DFT results

| Formula | Symmetry | Case | Method | Remark | Volume [Å³/atom] | experiment |
|---|---|---|---|---|---|---|
| ScTlMo2O8 | P-3m1 | +1.2% uniaxial strain along [0001] | PBEsol | - | 18.0 | - |
| Mg2OS | P-6m2 | at 10 GPa | PBE | - | 12.6 | - |
| InGaO3 | R3c | +1.6% uniaxial strain along [11-20] | PBEsol | - | 11.1 | unstrained InGaO3 (P63/mmc): volume = 11.42 Å³/atom (diffraction) |
| beta-Ge3N4 | P63/m | -1.6% uniaxial strain along [0001] | MACE-MPA-0 (machine-learned potential) | - | 12.6 | - |
| IrCo | R-3m | +1.6% uniaxial strain along [11-20] | PET-OMat-S (machine-learned potential) | not the ground state | 13.0 | - |
| Ta3Ir2Co6Al | Cm | - | PET-OMat-S (machine-learned potential) | - | 13.4 | - |
| SnSi2O6 | C222 | - | rigid-ion Morse (force field) | - | 16.8 | - |
| TiMoS4 | P-6m2 | +1.5% biaxial strain in the (0001) plane | PBE+D3(BJ) | - | 18.2 | - |
| Mg2HfSnO6 | R3 | - | PBE | - | 11.6 | - |
| Fe2Co3Ni2 | I4mm | +3.6% uniaxial strain along [110] | PET-OMat-S (machine-learned potential) | - | 11.1 | - |
| MgGaSe2I | P2/m | - | PET-OMat-S+D3(BJ) (machine-learned potential) | - | 27.1 | - |
| ordered Cd0.5Zn0.5Te | R3m | - | r2SCAN+D4 | - | 31.4 | - |
| CuPt-ordered In0.5Al0.5P | R3m | - | PBE | - | 23.5 | - |
| ordered InTe0.5Se0.25S0.25 | P3m1 | -1% biaxial strain in the (0001) plane | CHGNet 0.3.0+D3(BJ) (machine-learned potential) | doubtful: it relaxed to a cell whose proportions differ from the given one's by over 8% | 30.7 | - |
| MoZrN2 | P-6m2 | - | PBEsol | - | 10.7 | - |
| WMoS2Se2 | P3m1 | -0.5% biaxial strain in the (0001) plane | PET-OMat-S+D3(BJ) (machine-learned potential) | - | 18.5 | - |
| KMnP | P4/nmm | -3% biaxial strain in the (001) plane | PET-OMat-S (machine-learned potential) | not the ground state | 24.9 | unstrained KMnP (P4/nmm): volume = 23.36 Å³/atom (diffraction) |
| GaAlNAs | Pmm2 | - | LDA | - | 15.7 | - |
| ordered Ba0.5Sr0.5TiO3 | Fm-3m | - | r2SCAN | - | 12.4 | - |
| ordered AlP0.6Sb0.4 | R3m | - | PBEsol | - | 23.7 | - |
| Sr2MgWO6 | I4/m | +2% biaxial strain in the (001) plane | PET-OMat-S (machine-learned potential) | - | 13.2 | - |
| Ga3PAs2 | Cm | Imm2 order | GFN1-xTB (tight binding) | - | 23.5 | - |
| ZrTi5N6 | C2/m | -2% biaxial strain in the (001) plane | PBE | - | 9.8 | - |
| rock-salt germanium selenide | - | - | PET-OMAD-S (machine-learned potential) | - | 21.5 | GeSe (Pnma): volume = 22.91 Å³/atom (diffraction) |
| MnInAl | Fmmm | -1.6% biaxial strain in the (010) plane | PET-OMat-S (machine-learned potential) | - | 17.9 | - |
| hcp tin | P6_3/mmc | - | SevenNet-0 (machine-learned potential) | - | 28.0 | Sn (I41/amd): volume = 27.05 Å³/atom (diffraction) |
| GaAl7P8 | R3m | +1% biaxial strain in the (11-20) plane | PBEsol | - | 20.7 | - |
| neodymium hexaboride | Pm-3m | - | PBE | not the ground state | 10.1 | volume = 10.05 Å³/atom (diffraction) |
| ordered Cd0.5Zn0.5S0.5Se0.5 | P3m1 | +0.5% biaxial strain in the (0001) plane | LDA | - | 22.7 | - |
| lead zirconate | P4mm | +2% biaxial strain in the (001) plane | PET-MAD-S 1.6 (machine-learned potential) | - | 14.9 | unstrained PbZrO3 (Pbam): volume = 14.27 Å³/atom (100 K, diffraction) |
| CoWP | Pnma | -0.5% biaxial strain in the (001) plane | SevenNet-l3i5 (machine-learned potential) | - | 12.2 | - |
| Mo6Al7 | R-3m | - | SevenNet-0 (machine-learned potential) | - | 15.2 | - |